Sc2GeSe (space group R-3m)
functional: HSE12
remark: without LO-TO splitting
maximum zone-center phonon frequency (no LO-TO splitting): 271 cm-1

ordered In0.2Ga0.4Al0.4Sb (space group R3m)
functional: GGA-PBEsol
remark: without LO-TO splitting
maximum zone-center phonon frequency (no LO-TO splitting): 320 cm-1

MoV4 (space group R-3m), external pressure of 8 GPa
functional: HSE
remark: doubtful: the k-mesh, or the interpolation on it, may be too coarse; without LO-TO splitting
maximum zone-center phonon frequency (no LO-TO splitting): 284 cm-1

GaN2SnZr4 (space group P-6m2)
functional: GGA-PBEsol
remark: without LO-TO splitting
maximum zone-center phonon frequency (no LO-TO splitting): 526 cm-1

BiP5 (space group Cm)
functional: rev-vdW-DF2
remark: without LO-TO splitting
maximum zone-center phonon frequency (no LO-TO splitting): 423 cm-1

BiCl6Li (space group P312)
functional: PET-MAD-S 1.6 (machine-learned potential)
remark: without LO-TO splitting
maximum zone-center phonon frequency (no LO-TO splitting): 282 cm-1

ordered In0.5Al0.5P0.25As0.75 (space group P3m1), -1.2% (10-10) biaxial strain
functional: GGA-PBEsol
remark: without LO-TO splitting
maximum zone-center phonon frequency (no LO-TO splitting): 429 cm-1

ordered Ga0.75Al0.25N (space group P-43m), +1.6% (001) biaxial strain
functional: GGA-PBEsol
remark: without LO-TO splitting
maximum zone-center phonon frequency (no LO-TO splitting): 682 cm-1

CoV2 (space group I4/mcm)
functional: GGA-PBEsol
remark: without LO-TO splitting
maximum zone-center phonon frequency (no LO-TO splitting): 395 cm-1

CuGaW2O6 (space group R3), +1.6% biaxial strain in the (0001) plane, other dimensions held
functional: GGA-PBEsol
remark: without LO-TO splitting
maximum zone-center phonon frequency (no LO-TO splitting): 601 cm-1

thortveitite-type O7Sc2Si2
functional: GGA-PBEsol
remark: without LO-TO splitting
maximum zone-center phonon frequency (no LO-TO splitting): 1129 cm-1

Al3AsBP3 (space group Pmm2)
functional: r²SCAN+D3(BJ)-ATM
remark: without LO-TO splitting
maximum zone-center phonon frequency (no LO-TO splitting): 642 cm-1

Ta2VRh (space group P4/mmm)
functional: LDA
remark: without LO-TO splitting
maximum zone-center phonon frequency (no LO-TO splitting): 285 cm-1

ordered ScClI1.5Br0.5 (space group P1)
functional: r²SCAN+D3(BJ)
remark: without LO-TO splitting
maximum zone-center phonon frequency (no LO-TO splitting): 311 cm-1

SiH3Br (space group Pmn21)
functional: LDA
remark: without LO-TO splitting
maximum zone-center phonon frequency (no LO-TO splitting): 2179 cm-1

LaZnGa3 (space group I4mm)
functional: HSE
remark: without LO-TO splitting
maximum zone-center phonon frequency (no LO-TO splitting): 233 cm-1

Mg4ZnTe5 (space group R3m)
functional: r²SCAN
remark: without LO-TO splitting
maximum zone-center phonon frequency (no LO-TO splitting): 287 cm-1

PbTe (space group P63/mmc), +2.4% (11-20) biaxial strain, out-of-plane dimension fixed
functional: rev-vdW-DF2
remark: without LO-TO splitting
maximum zone-center phonon frequency (no LO-TO splitting): 96 cm-1
measured: unstrained PbTe (Fm-3m): highest zone-centre phonon = 31.69 cm⁻¹ (300 K, zone-centre TO phonon)

F6HgInRb (space group P312), constrained to the RbHgScF6 lattice
functional: r²SCAN
remark: without LO-TO splitting
maximum zone-center phonon frequency (no LO-TO splitting): 476 cm-1

As2Au6O6SSe (space group R3)
functional: MACE-MPA-0 (machine-learned potential)
remark: without LO-TO splitting
maximum zone-center phonon frequency (no LO-TO splitting): 906 cm-1

BaCaZn2Ge2 (space group P-3m1)
functional: HSE
remark: without LO-TO splitting
maximum zone-center phonon frequency (no LO-TO splitting): 211 cm-1

Ge2InSbSe5 (space group R3m)
functional: r²SCAN+rVV10
remark: doubtful: differences from other cells or methods may come from unequal k-meshes, smearings or other settings; without LO-TO splitting
maximum zone-center phonon frequency (no LO-TO splitting): 225 cm-1

AsS2Sb2 (space group C2/m)
functional: r²SCAN+D3(BJ)
remark: without LO-TO splitting
maximum zone-center phonon frequency (no LO-TO splitting): 330 cm-1

GePd5 (space group C2/m)
functional: r²SCAN
remark: without LO-TO splitting
maximum zone-center phonon frequency (no LO-TO splitting): 239 cm-1